intermetallic YPaPt2 (#59)
functional: DFT-PBEsol
computed band gap: 0.00 eV

Pd3Zn (Pm-3m)
functional: DFT-r2SCAN
computed band gap: 0.00 eV

Li2ZnSiS4 (I-4)
functional: r2SCANh
computed band gap: 4.42 eV
expt.: Li2ZnSiS4 (orthorhombic): band gap 3.9 eV

IrTe6F3 (#167)
functional: DFT-HSE06
computed band gap: 1.95 eV

magnesium iron arsenide MgFe2As (#63)
functional: DFT-r2SCAN
computed band gap: 0.00 eV

EuMoO4Br (#12)
functional: DFT-r2SCAN
computed band gap: 0.11 eV

magnesium technetium oxide Mg2TcO4 (#15)
functional: DFT-r2SCAN
computed band gap: 2.13 eV

rubidium platinum gold sulfide RbPtAuS2 (#12)
functional: r2SCAN+rVV10
computed band gap: 1.80 eV

potassium lithium yttrium fluoride K2LiYF6 (#225)
functional: DFT-HSE06
computed band gap: 9.10 eV

Pt2SeI2 (#119)
functional: r2SCAN+D4
computed band gap: 0.37 eV

Tl2SbBr5 (#4)
functional: DFT-PBE
computed band gap: 2.75 eV

potassium niobium sulfide KNbS2 (#187)
functional: DFT-HSE06
computed band gap: 1.27 eV

calcium aluminum thorium oxide CaAl2ThO6 (#26)
functional: DFT-HSE06
computed band gap: 6.52 eV

silver niobium telluride Ag3NbTe4 (#215)
functional: DFT-r2SCAN
computed band gap: 1.22 eV

rubidium calcium zirconium fluoride RbCaZrF7 (#63)
functional: DFT-HSE06
computed band gap: 8.45 eV

Be3N2 (Ia-3)
functional: r2SCAN+rVV10
computed band gap: 3.95 eV
expt.: Be3N2 (Ia-3): band gap 3.8 eV (film, ellipsometry)